First-principles data

trigonal Ag₂Pb₃ (#164) | DFT (PBE) | density: 10.01 g/cm³ | mean distance to the nearest neighbour: 3.072 Å | lattice constant a: 4.987 Å | lattice constant c: 6.448 Å | mean distance from the Pb site to its first shell of neighbours: 3.316 Å
rhombohedral ordered ScIn₀.₅Ga₀.₅O₃ (#146), uniaxial strain ∥ [1-100]: +1.5% | DFT (r2SCAN) (remark: doubtful) | hole mass (harmonic mean over directions): 2.005 m_e
rhombohedral InAlO₃ (#160), (10-10) biaxial strain, ε_∥ = -2.25%, ε_⊥ = 0 | HSE06@PBE | calculated band gap: 3.94 eV
orthorhombic LiLaSnP₂ (#47), constrained to the LiLaPbP₂ lattice | DFT (PBE) | density of states within about 0.2 eV of the Fermi level: 0.308 states/eV per atom
chromium(III) chloride (CrCl₃), freestanding sheet | PW91 | magnetic moment: 0.75 μB/atom
rhombohedral Cu₂CdZn₂O₅ (#160) | DFT-LDA (remark: doubtful: it includes the strain energy of another functional's geometry) | formation energy: -1.02 eV/atom
monoclinic ordered NbAs₀.₂₅P₀.₇₅ (#5), biaxially strained by +2% in the (010) plane | DFT (PBEsol) | calculated band gap: 0.00 eV
Ge2MoCrSe6, sheet | hybrid DFT (HSE06) (remark: not the ground state) | calculated band gap: 1.48 eV
Ruddlesden–Popper KLaTiO₄, under 2.5 GPa pressure | DFT (PBEsol) | static dielectric constant: 22.5
GaAl2N3 (P3m1), P3m1 order with 17% unlike pairs | rSCAN | calculated band gap: 3.46 eV [experiment: GaAl2N3 (alloy, P63mc): band gap 4.87 eV (film, optical transmittance and reflectance)]
hexagonal MgSnO₂ (#187), constrained to the MgZnO₂ lattice | DFT (PBEsol) | density of states within about 0.2 eV of the Fermi level: 0.184 states/eV per atom | mean Fermi velocity: 3.980 10⁵ m/s | elastic constant C11: 214.2 GPa | elastic constant C12: 490.8 GPa | elastic constant C13: 152.2 GPa | elastic constant C33: 500.2 GPa
rhombohedral BiSbSe₃ (#160) | DFT-LDA | shear modulus (Hill average): 29.93 GPa | Young's modulus (Hill average): 75.15 GPa | elastic constant C11: 103.2 GPa | elastic constant C12: 29.16 GPa | elastic constant C13: 35.63 GPa | elastic constant C33: 63.15 GPa
rhombohedral ordered Sn₀.₂Si₀.₃Ge₀.₅ (#160), uniaxial strain ∥ [0001]: +0.75% | PET-OMAD-S (machine-learned potential) | volume: 24.1 Å³/atom
rhombohedral Cr₃FeO₆ (#146), biaxially strained by -2% in the (0001) plane | DFT (PBE) (remark: doubtful) | largest spin moment on one atom: 3.760 μB | energy relative to the unstrained cell: 7.137 meV/atom
hexagonal tin (Sn) (#194) | DFT-LDA (remark: doubtful) | density of states within about 0.2 eV of the Fermi level: 0.035 states/eV per atom
AlB2-type holmium diboride | DFT (r2SCAN) | volume: 11.8 Å³/atom [experiment: volume 11.85 Å³/atom (diffraction)]
c-boron nitride, uniaxial strain ∥ [110]: +2.4%, transverse dimensions constant | MACE-MPA-0+D3(BJ) (machine-learned potential) | energy relative to the unstrained cell: 8.136 meV/atom | uniaxial stress, positive in tension: 18.72 GPa
rhombohedral CoFe (#166), CuPt-type before relaxation | EAM (force field) | volume: 11.3 Å³/atom [experiment: CoFe (Pm-3m): volume 11.66 Å³/atom (diffraction)]
tetragonal Pb₂ZrSnO₆ (#99) | DFT (PBE) | volume: 14.6 Å³/atom
rhombohedral Cd₂AsBr (#160) | PBE+D3(BJ) | calculated band gap: 0.00 eV
trigonal ordered Ge₀.₅Si₀.₅O₂ (#150), (0001) biaxial strain, ε_∥ = -2.4%, ε_⊥ = 0 | rigid-ion Morse (force field) | energy relative to the unstrained cell: 9.371 meV/atom | mean in-plane stress, positive in tension: -2.852 GPa
rhombohedral AlGaMgO₄ (#160) | PET-OMat-S (machine-learned potential) | volume: 10.6 Å³/atom
WMoS4, sheet, +0.75% biaxial strain in its plane | Stillinger-Weber (force field) | energy relative to the unstrained cell: 1.410 meV/atom | mean in-plane stress, positive in tension: 1.049 N/m
monoclinic TaSbO₅ (#6) | MACE-MPA-0+D3(BJ) (machine-learned potential) (remark: doubtful) | shear modulus (Hill average): 79.58 GPa | Young's modulus (Hill average): 209.3 GPa | Poisson's ratio (Hill average): 0.315 | longitudinal speed of sound in a polycrystal: 6.758 km/s | transverse speed of sound in a polycrystal: 3.511 km/s | elastic Debye temperature: 484.7 K
InAlGa2O6 (Cm) | DFT (PBEsol) | hole mass (harmonic mean over directions): 1.176 m_e
rhombohedral Os₂MgZn₄Ga (#166) | RPBE | calculated band gap: 0.00 eV
B2 IrAl (#221) | DFT (r2SCAN) | bulk modulus: 249 GPa
trigonal In₃GaAl₂Sb₆ (#156) | PET-OMat-S (machine-learned potential) | elastic constant C44: 18.78 GPa | Poisson's ratio (Hill average): 0.281 | Vickers hardness (empirical estimate): 3.201 GPa | longitudinal speed of sound in a polycrystal: 3.740 km/s | transverse speed of sound in a polycrystal: 2.062 km/s | elastic Debye temperature: 212.7 K
BiSbSeTe₂, freestanding sheet, in-plane ε_xx = ε_yy = +1% | HSE06@PBE | calculated band gap: 1.16 eV
monoclinic ordered Hf₀.₅Zr₀.₂₅Ti₀.₂₅O₂ (#8) | DFT (PBEsol) | electron effective mass: 1.04 m_e
tetragonal ordered PbZr₀.₅Ti₀.₅O₃ (#99) | DFT (PBEsol) | calculated smallest direct gap: 2.796 eV
monoclinic PtPdFe₂ (#12) | DFT (PBE) | density of states within about 0.2 eV of the Fermi level: 0.798 states/eV per atom | mean Fermi velocity: 3.593 10⁵ m/s | spin polarisation near the Fermi level: -59.33 % | largest spin moment on one atom: 2.901 μB